Formula; Space group; Case; Theory; Remark; Volume [Å³ per atom]; experiment
Zn6S4SeTe; P3m1, no. 156; -; AM05; -; 21; -
2H-NbSe2; P6_3/mmc, no. 194; -; GFN1-xTB (tight binding); doubtful: it relaxed to a cell whose proportions differ from the given one's by over 8%; 17; volume = 21.44 Å³/atom (diffraction)
TaVMoSi6; P2; at 1.5 GPa; DFT (PBE); -; 14; -
Zn3Be2S3Se2; R3m, no. 160; -0.75% isotropic strain within the (0001) plane; PET-OMAD-S (machine-learned potential); -; 18; -
Pd4PtCo4Fe3; Pmm2, no. 25; -; DFT (PBEsol); -; 13; -
Sn3Si5; Cmm2, no. 35; -; SCAN; -; 25; -
AlInO3; P6_3/mmc, no. 194; +1.5% isotropic strain within the (0001) plane; LAK; -; 11; -
InCdScO4; R3m, no. 160; +2.4% isotropic strain within the (0001) plane; DFT (PBEsol); -; 14; -
InBP2; R3m, no. 160; -1.2% isotropic strain within the (0001) plane; DFT (LDA); -; 17; -
AlInSc2O6; P-6m2, no. 187; at a pressure of 16 GPa; DFT (LDA); -; 11; -
LiZn2O3; C2/c; -1.6% uniaxial strain along [010]; DFT (r2SCAN); -; 9; -
GaV2N; P6_3/mmc, no. 194; -2% strain applied along the [0001] axis; DFT (PBEsol); -; 11; -
Ga2Al2P3As; Pm, no. 6; +0.8% strain applied along the [100] axis; PET-OMAD-S (machine-learned potential); -; 21; -
ScGaN2; P3m1; -; SevenNet-0 (machine-learned potential); -; 13; -
BiCd2; P6_3/mmc, no. 194; at a pressure of 6 GPa; DFT (PBE); -; 24; -
YPt2Sn2; I4/mmm; -; DFT (PBE); -; 23; -